According to G₀W₀@r2SCAN, sulvanite Cu3NbSe4 (with r2SCAN cell and atomic positions) has a calculated band gap of 2.32 eV. Experiment gives it a band gap of 2.14 eV (powder, optical absorption).

At the G₀W₀@PBE level, Sr4V2O4(Se2O5)(SeO3)4 in #43 (with r2SCAN cell and atomic positions) shows a calculated band gap of 5.08 eV. Experiment gives Sr4V2O4(Se2O5)(SeO3)4 (Fdd2) a band gap of 2.66 eV (powder, UV-vis diffuse reflectance).